Simulation summary

Task: estimate the r²SCAN result for NaMn2NS (space group P4mm, tetragonal).
Answer: bulk modulus B 50 GPa

Q: What does r²SCAN+rVV10 give for Sc2Te2Se (space group Fdd2)?
A: The heat of formation is -1.60 eV atom⁻¹.

Task: estimate the r²SCAN result for Sr2CuNiCoFeN4 (space group Pccm, orthorhombic).
Answer: heat of formation -0.32 eV atom⁻¹

Task: estimate the r²SCAN result for the (110) surface of MnPtO4 (space group I41md).
Answer: surface energy γ 1.68 J/m2

Q: What does r²SCAN give for ScW2Re2C4 (space group P-3m1, trigonal)?
A: The heat of formation is -0.24 eV atom⁻¹.

Q: What does r²SCAN give for MgBO2F (space group P2_1/c, monoclinic)?
A: The cell volume per atom is 8.7 Å^3/atom.

Q: What does r²SCAN give for the (20-1) surface of LiLa3HfTiO9 (space group P1)?
A: The surface energy γ is 1.28 J/m2.

Q: What does r²SCAN+U give for Cr3O5 (space group C2/c, monoclinic)?
A: The heat of formation is -2.25 eV atom⁻¹.

Q: What does r²SCAN give for CrNb9O7 (space group P4/mmm, tetragonal)?
A: The max. atomic moment is 3.05 μB, the saturation magnetization is 0.00 T, the magnitude of the spin polarisation P at the Fermi energy is 0.00 % and the lowest energy among non-FM spin configurations, referenced to FM is -10.2 meV per magnetic atom.

Task: estimate the r²SCAN result for Nb3NiSi2 (space group Pmm2, orthorhombic).
Answer: heat of formation -0.61 eV atom⁻¹

Task: estimate the PBEsol result for Ti2V4CoAl3 (space group R-3m, rhombohedral).
Answer: heat of formation -0.20 eV atom⁻¹

Task: estimate the r²SCAN result for LiFe6Ge4 (space group R-3m, rhombohedral).
Answer: net magnetic moment μ 0.00 μB per atom

Task: estimate the r²SCAN result for Be2AlO2N (space group Cmc2_1, orthorhombic).
Answer: net magnetic moment μ 0.00 μB per atom

Q: What does r²SCAN give for NiBe3O (space group P-4m2, tetragonal)?
A: The G-modulus is 105 GPa and the modulus of elasticity in tension is 261 GPa.

Task: estimate the r²SCAN+rVV10 result for Gd2IrO5 (space group P2_1/c, monoclinic).
Answer: mass per unit volume 10.19 g/cc, energy relative to the most stable decomposition products 65 meV/atom, E_coh per atom 6.49 eV atom⁻¹ and total DOS at the Fermi energy 0.32 per eV per atom

Task: estimate the HSE06 result for K8SrCdW4ReO20(AsO4) (space group P1, triclinic).
Answer: heat of formation -2.08 eV atom⁻¹

Experimentally, CF4 (C2/c) has a volume of 13.32 Å³/atom (diffraction).
Q: What does optB86b-vdW give for CF4 (space group I-43m)?
A: The cell volume per atom is 14.4 Å^3/atom.

Q: What does r²SCAN+U give for RuVF6 (space group P-1)?
A: The mass per unit volume is 4.47 g/cc and the energy relative to the most stable decomposition products is 11 meV/atom.

Task: estimate the r²SCAN result for Ca3Sb (space group I-4).
Answer: calculated E_g 0.00 eV

Q: What does PBEsol+DMFT at 600 K with a fixed double counting, paramagnetic give for TaMoFe4 (space group P6_3mc, hexagonal) (double counting: fixed, bands: pbesol, kelvin: 600)?
A: The DMFT gap in the paramagnetic phase is 0.0 eV, the mass enhancement m*/m from DFT+DMFT is 1.87, the Sommerfeld coefficient γ per formula unit from DMFT is 38.7 mJ/(mol K²), the largest persistent on-site moment along one axis in the paramagnetic DMFT solution is 0.83 μB and the largest instantaneous local magnetic moment along one axis from DMFT is 2.01 μB.

Q: What does r²SCAN give for Co3RhSi2 (space group P4/nmm, tetragonal) (remark: the magnetic order is undecided)?
A: The max. atomic moment is 1.34 μB, the saturation magnetization is 0.50 T, the magnitude of the spin polarisation P at the Fermi energy is 7 % and the lowest energy among non-FM spin configurations, referenced to FM is 1 meV per magnetic atom.

Task: estimate the r²SCAN+rVV10 result for In2AlAsP2 (space group P1).
Answer: heat of formation -0.46 eV atom⁻¹

Task: estimate the r²SCAN result for Ti9N (space group R-3m).
Answer: mass per unit volume 4.60 g/cc, energy relative to the most stable decomposition products 81 meV/atom, E_coh per atom 5.05 eV atom⁻¹ and total DOS at the Fermi energy 1.12 per eV per atom

Task: estimate the r²SCAN result for HgFeO3 (space group R-3c) (remark: the magnetic order is undecided).
Answer: net magnetic moment μ 0.80 μB per atom